Simulation summary

[DFT-r2SCAN] orthorhombic MnFeAl2 in Pmm2, No. 25: volume = 13.3 Å³ per atom
[DFT-r2SCAN] orthorhombic ZrTaCo in Fmmm, No. 69: volume = 16.5 Å³ per atom
[DFT-r2SCAN] Ni2Sn in P63/mmc: volume = 13.6 Å³ per atom
[DFT-r2SCAN] tetragonal KClF4 in I4/mcm, No. 140: volume = 16.7 Å³ per atom
[r²SCAN+rVV10] monoclinic CrW2Se4S2 in Pc, No. 7: volume = 19.5 Å³ per atom
[DFT-r2SCAN] orthorhombic In3Sn5 in Pmmm, No. 47: volume = 27.0 Å³ per atom
[r²SCAN+rVV10] C8H9N3O2S2 in P-1: volume = 9.9 Å³ per atom [expt.: volume 10.53 Å³/atom (293 K, diffraction)]
[DFT-r2SCAN] hexagonal Gd2OSeF2 in P6_3/m, No. 176: volume = 16.6 Å³ per atom
[DFT-r2SCAN] monoclinic K2NaFeH6 in C2/c, No. 15: volume = 12.4 Å³ per atom
[DFT-r2SCAN] tetragonal ZrMoAl6 in P4/mmm, No. 123: volume = 16.0 Å³ per atom
[DFT-r2SCAN] tetragonal SmNi2Sb2 in P4/nmm, No. 129: volume = 19.5 Å³ per atom
[DFT-r2SCAN] tetragonal LaMg2InGe in I4mm, No. 107: volume = 24.4 Å³ per atom